First-principles data

NPSe (Cmc2_1, No. 36), NSP calculation by r²SCAN+rVV10 => theoretical energy band gap 2.07 eV
GeO2 (C2/m) by r²SCAN => theoretical energy band gap 3.86 eV; vs observed: GeO2 (rutile, P42/mnm): band gap 4.68 eV (10 K, optical absorption)
As2TeSeS (P21/c) by optB86b-vdW => theoretical energy band gap 0.78 eV
barium strontium titanium oxide Ba7SrTi8O24 (I4mm, No. 107) by GW (G0W0@r²SCAN) => theoretical energy band gap 3.62 eV
lutetium gallium hafnium oxide LuGaHfO5 (Pnma, No. 62) by r²SCAN => theoretical energy band gap 3.92 eV
barium molybdenum oxide BaMo2O6 (C2/c, No. 15) by r²SCAN+rVV10 => theoretical energy band gap 1.03 eV
Cs6STe2 (P-31m, No. 162) by r²SCAN+rVV10 => theoretical energy band gap 1.76 eV
VS (Pmmn) by HSE => theoretical energy band gap 2.19 eV
La3SbSe4Sr (P4/mmm, No. 123) by r²SCAN => theoretical energy band gap 0.00 eV
m-O2Zr by HSE => theoretical energy band gap 5.21 eV; vs observed: band gap 5.5 eV
GeO4Ti (Cmmm, No. 65) by r²SCAN => theoretical energy band gap 1.71 eV
MoMnCo2 intermetallic (P3m1, No. 156) by r²SCAN => theoretical energy band gap 0.00 eV
Ag5O4P (I-4, No. 82) by r²SCAN+rVV10 => theoretical energy band gap 0.00 eV
V2MnB2 (P4/mbm) by r²SCAN => theoretical energy band gap 0.00 eV
lithium manganese arsenide LiMnAs (P4/nmm, No. 129) by HSE => theoretical energy band gap 1.39 eV
cubic F2Sr (Fm-3m, No. 225) by r²SCAN => theoretical energy band gap 7.60 eV
manganese molybdenum oxide Mn2MoO6 (P-1, No. 2) by HSE => theoretical energy band gap 3.12 eV
cesium vanadium sulfide CsVS2 (I4_122, No. 98) by HSE => theoretical energy band gap 1.14 eV
ClF3Ge2 (P2_13, No. 198) by HSE => theoretical energy band gap 4.95 eV
Cs2ZnSn (I41/amd) by HSE => theoretical energy band gap 0.33 eV
platinum oxide Pt2O3 (P2/m, No. 10) by r²SCAN => theoretical energy band gap 0.00 eV
barium carbide BaC2 (Cmmm, No. 65) by DD-r²SCANH with spin-orbit coupling => theoretical energy band gap 2.71 eV
Rb2KZrTeBrF4 (I4mm) by r²SCAN => theoretical energy band gap 3.40 eV
O4RhSb (I4_1md, No. 109) by r²SCANh => theoretical energy band gap 1.81 eV